First-principles data

## Sn<sub>5</sub>Si<sub>2</sub>C (P3m1, #156)
SCAN results
theoretical band gap: 0.00 eV

## Ti<sub>2</sub>CO<sub>2</sub> (I-4m2, #119), under 12 GPa pressure
HSE06 hybrid DFT results
theoretical band gap: 1.51 eV

## PbZrO3 (P4mm), +2% biaxial strain in the (001) plane, other dimensions held
r2SCAN+rVV10 results
theoretical band gap: 2.49 eV

## In<sub>2</sub>AgZn (Fm-3m, #225)
RPBE results
theoretical band gap: 0.00 eV

## Sr<sub>2</sub>HfGeO<sub>6</sub> (Fm-3m, #225), under 5 GPa pressure
GW (G0W0@PBEsol) results
theoretical band gap: 6.72 eV

## In<sub>3</sub>PAsSb (Cm, #8), -3.6% biaxial strain parallel to (001), zero out-of-plane strain
GGA-PBEsol results
theoretical band gap: 0.00 eV

## TiSi<sub>2</sub>O<sub>6</sub> (C2, #5), under uniaxial strain of -3.6% in the [010] direction, other dimensions fixed
GGA-PBE results
theoretical band gap: 4.12 eV

## ordered In<sub>0.5</sub>Ga<sub>0.5</sub>N (P3m1, #156)
r2SCAN meta-GGA results
theoretical band gap: 0.69 eV
experimental value: In0.5Ga0.5N (alloy, wurtzite, P63mc): band gap 1.75 eV (film, 295 K, optical absorption)

## RbGa<sub>3</sub> (I-4m2, #119)
HSE06@PBE results
remark: doubtful: the step to a band edge, which was taken from another method's bands, may not hold here
theoretical band gap: 0.45 eV

## In<sub>4</sub>Al<sub>2</sub>NSb<sub>5</sub> (P3m1, #156)
GGA-PBEsol results
theoretical band gap: 0.00 eV

## cubic LaAlO<sub>3</sub>, under uniaxial strain of +3% in the [001] direction, other dimensions fixed
GW (G0W0@PBE) results
theoretical band gap: 4.30 eV
experimental value: unstrained LaAlO3 (perovskite): band gap 5.6 eV (d-state bandgap)

## Ge<sub>2</sub>Sc<sub>2</sub>Te<sub>5</sub> (P-3m1, #164), P-3m1-type order, 29% pairs of dissimilar atoms
HSE06 hybrid DFT results
theoretical band gap: 1.04 eV